First-principles data

r2SCAN+rVV10 predicts that tetragonal Rb2HfI6 [I4/m] has a net magnetization of 0.00 μ_B/atom.
r2SCAN+rVV10 gives trigonal Li2ThN2 [P-3] a heat of formation of -1.25 eV atom⁻¹.
r2SCAN+D4 predicts that hexagonal WMoSe2S2 [P-6m2] has a conduction-band density of states effective mass of 1.52 m_0, a minimum interband spacing to the next-higher band over near-edge electron states of 0.59 eV, a minimum directional electron effective mass of 0.29 m_0, an energy of the next band above the CBM at the same k-point, relative to the CBM of 0.65 eV, a hole DOS mass of 0.81 m_0 and a minimum energy spacing between the highest and second-highest valence bands near the band edge of 0.43 eV.
r2SCAN predicts that orthorhombic Be2ThTe2Se2 [Cccm] has a calculated density of 6.34 g/cm³ and a cohesion energy of 4.32 eV atom⁻¹.
r2SCAN+rVV10 gives orthorhombic Nb2Cd [Fmmm] a calculated density of 8.91 g/cm³, a cohesion energy of 4.91 eV atom⁻¹ and a total density of states (TDOS) at EF of 0.707 per eV per atom.
r2SCAN gives CaMgPd2 [Fm-3m] a calculated density of 6.18 g/cm³, an energy relative to competing phases of 75 meV atom⁻¹, a cohesion energy of 3.62 eV atom⁻¹ and a total density of states (TDOS) at EF of 0.37 per eV per atom.
r2SCAN predicts that rhombohedral Pb2TmSbO6 [R-3] (remark: without LO-TO splitting) has a highest Γ-point phonon frequency of 751 cm-1.
r2SCAN gives hexagonal In2Ga4O9 [P6_3/mcm] a heat of formation of -1.98 eV atom⁻¹.
r2SCAN predicts that tetragonal Ca2(HF)2(AsF6)(HF2)2F [P4_322] has a V/N of 11.2 Å3/atom. In experiments on Ca2(HF)2(AsF6)(HF2)2F (P4322), the volume is 11.20 Å³/atom (diffraction).
r2SCAN gives orthorhombic Co3SiP5 [Pmn2_1] (NM calculation) a V/N of 12.9 Å3/atom.
r2SCAN gives trigonal K3H [P-3m1] an intrinsic resistivity at 300 K of 7.8 μΩ-cm.
HSE06 predicts that orthorhombic CsCuO2 [Cmcm] has a net magnetization of 0.00 μ_B/atom.
r2SCAN, for the best-conducting or the mean polarisation predicts that cubic KSrSb2O6 [Fm-3m] has a photon energy at which the interband ε2 reaches 1 for the best-conducting or the mean polarization of 4.28 eV and a lowest plasmon energy (best-conducting or mean polarization) of 2.12 eV.
HSE06 predicts that tetragonal CaZnF4 [I4_1/a] has a calculated bandgap of 7.84 eV.
PBE predicts that tetragonal PbHgSiSe4 [I-4] has a calculated density of 6.42 g/cm³, an energy relative to competing phases of 47 meV atom⁻¹ and a cohesion energy of 2.97 eV atom⁻¹.
r2SCAN+rVV10 gives trigonal PdHfTe2 [P3m1] a heat of formation of -0.81 eV atom⁻¹.
r2SCAN+rVV10 gives hexagonal LuAl2 [P6/mmm] a calculated density of 6.57 g/cm³, an energy relative to competing phases of 42 meV atom⁻¹, a cohesion energy of 4.53 eV atom⁻¹ and a total density of states (TDOS) at EF of 0.32 per eV per atom. In the lab, LuAl2 (Fd-3m) shows a density of 6.552 g/cm³ (X-ray density).
r2SCAN+rVV10 predicts that ErNiSi2 [Cmcm] has an intraband plasma frequency maximised over crystal directions of 5.20 eV and a difference between the maximum and minimum plasma frequencies of 1.34 eV.
r2SCAN+rVV10 predicts that hexagonal CaCuP [P6_3/mmc] has a net magnetization of 0.00 μ_B/atom.
r2SCAN+rVV10 gives monoclinic NaTlBi2S4 [C2/m] a net magnetization of 0.00 μ_B/atom.
r2SCAN predicts that cubic ScCoH3 [Pm-3m] has a heat of formation of -0.41 eV atom⁻¹.
r2SCAN gives monoclinic La5YF18 [Cm] a heat of formation of -4.49 eV atom⁻¹.
r2SCAN gives rhombohedral CdZnTi2O6 [R3] a calculated density of 5.66 g/cm³, an energy relative to competing phases of 48 meV atom⁻¹ and a cohesion energy of 5.45 eV atom⁻¹.
optB86b-vdW predicts that tetragonal SrHCl [P4/nmm] has a heat of formation of -1.77 eV atom⁻¹.
r2SCAN, for the best-conducting or the mean polarisation predicts that cubic MgMo2Pt [F-43m] has a lowest plasmon energy (best-conducting or mean polarization) of 13.08 eV.
r2SCAN gives cubic HgSiO2 [Fd-3m] a net magnetization of 0.00 μ_B/atom.
r2SCAN gives Na6ZnGe2 [C2/m] a net magnetization of 0.00 μ_B/atom.
r2SCAN gives trigonal Cs2SnF6 [P-3m1] a calculated Kane parameter Ep for the transition across the lowest direct bandgap of 0.00 eV.
r2SCAN with spin-orbit coupling predicts that rhombohedral CaIn2As2 [R-3m] has a r²SCAN bandgap Eg with SOC of 0.17 eV and a non-trivial energy gap calculated with r2SCAN of 0.00 eV.
r2SCAN+rVV10 gives rutile-type PdF2 [P4_2/mnm] a V/N of 13.9 Å3/atom. Experimentally, it has a volume of 13.87 Å³/atom (diffraction).
r2SCAN gives tetragonal LiGe [I4_1/amd] a flat-surface absorptance averaged over the solar spectrum of 37 %, a −ε1/ε2 at 633 nm of 0.00, a R at 633 nm of 57 %, a T_vis (daylight, 10 nm thick film) of 23 %, a polarised reflectance contrast ΔR at 633 nm of 32 points and a ratio of the second-largest to the largest principal plasma energy of 0.62.
derived from perturbation theory for the dielectric response (r2SCAN) gives orthorhombic PbSnS2 [Pmc2_1] a maximum principal refractive index n_max of 3.60 and a mean Born dynamical charge on Sn of 3.15 e.